Calculated properties

Compound	Symmetry	System	expt.	Method	Volume per atom [Å³ per atom]
Sc2GeTe	R-3m	-	-	r2SCAN+rVV10	23.1
FeNaO4Pt	P2/m	-	-	r2SCAN+U	12.5
BC3NSi3	R3m	-	-	DFT-PBEsol	9.5
O2PbTl2	R-3m	-	-	DFT-r2SCAN	21.6
O6Pt3Tl	Cmmm	-	-	DFT-PBEsol	12.2
Se2Ta3	I4/mmm	-	-	DFT-PBEsol	19.1
PdSe2Tl2	Pm-3m	-	-	DFT-HSE06	28.2
Ga4O10Sc3	R-3m	-	-	DFT-r2SCAN	11.5
Ag6FNb7S13	P63	-	-	r2SCAN+rVV10	19.3
TmGaSi	P-6m2	-	-	DFT-r2SCAN	18.7
CaO6Ru2	P-31m	-	-	DFT-r2SCAN	12.7
Ta9W	P4/m	-	-	DFT-r2SCAN	17.8
AlGaIn2SiTe4	P-3m1	-	-	r2SCAN+rVV10	31.5
gadolinium zirconate pyrochlore	-	-	-	DFT-r2SCAN	13.4
Sr3BiN	Pm-3m	-	-	DFT-r2SCAN	28.5
BiCs4FeO6	Amm2	-	-	r2SCAN+U	21.2
CuZn3C2	P3m1	-	-	DFT-r2SCAN	13.1
Li3Cu	Pnma	-	-	DFT-r2SCAN	17.0
ordered Th2Ge0.5Si0.5	I422	-	-	DFT-r2SCAN	27.6
BSF	P63mc	-	-	r2SCAN+rVV10	13.6
Al9Co3Y2	C2/c	-	Al9Co3Y2 (Cmcm): volume 15.83 Å³/atom (diffraction)	DFT-r2SCAN	15.5
PdSiS3	C2/m	-	-	r2SCAN+rVV10	20.7
MgCu2-type V2Zr	-	without spin polarization	V2Zr (Fd-3m): volume 17.15 Å³/atom (diffraction)	DFT-r2SCAN	16.4
AgRh3Se8	R-3	-	-	r2SCAN+rVV10	19.2